Ag<sub>2</sub>TeCl<sub>6</sub> (space group R-3) / PBEsol+D3(BJ) / computed bandgap: 2.07 eV
Sr2In2O5, (100) film, about 14 Å thick (on the ordered crystal's own axes), with Ca for the outermost Sr / HSE06 / computed bandgap: 2.58 eV
In5NAs3Sb (space group R3m), (11-20) surface, 6.3 Å film / PBEsol / computed bandgap: 0.51 eV
BaPdGeSi2 (space group I4mm), (100) surface, 4.4 Å film / HSE06 / computed bandgap: 0.00 eV
FeMnLaSi<sub>2</sub> (100) surface (space group I-4m2), film thickness 7.9 Å / HSE06 / computed bandgap: 0.00 eV
Al<sub>2</sub>Ga<sub>2</sub>Ca (100) surface (space group P4/nmm), film thickness 8.6 Å / r2SCAN / computed bandgap: 0.00 eV
Zn<sub>2</sub>TeSe (space group P4mm) / HSE06 / computed bandgap: 1.91 eV [experiment: ZnSe0.5Te0.5 (alloy, F-43m): band gap 2.3 eV]
MoSSe (space group Pmma) / HSE06+D3 / computed bandgap: 1.44 eV [experiment: MoSSe (P3m1): optical gap 1.78 eV (film, 1 layer, 0 K, photoluminescence of the neutral exciton)]
GaAl<sub>5</sub>In<sub>2</sub>Se<sub>4</sub>S<sub>4</sub> (space group Cm) / LDA / computed bandgap: 0.99 eV
Sn<sub>2</sub>Zn<sub>2</sub>Ca (100) surface (space group I4/mmm), film thickness 9.0 Å / PBEsol / computed bandgap: 0.00 eV
La2CrO6 (space group C2/c) / HISS+SOC / computed bandgap: 4.02 eV [experiment: band gap 2.39 eV (powder, diffuse reflectance absorption edge)]
LaSbO<sub>4</sub> (lanthanum orthoantimonate) (space group I4<sub>1</sub>/a) / PBEsol / computed bandgap: 2.56 eV
Li<sub>2</sub>HCl (space group R-3m) / PBEsol / computed bandgap: 3.88 eV
L12 Pt<sub>3</sub>Co / vdW-DF-cx+SOC / computed bandgap: 0.00 eV
VMoTe<sub>4</sub> (space group Cm), 2D slab, 2-layer stack / HSE06+D3(BJ) / computed bandgap: 0.00 eV
GaCoRhFe (110) surface (space group F-43m), film thickness 4.1 Å / HSE06 / computed bandgap: 0.00 eV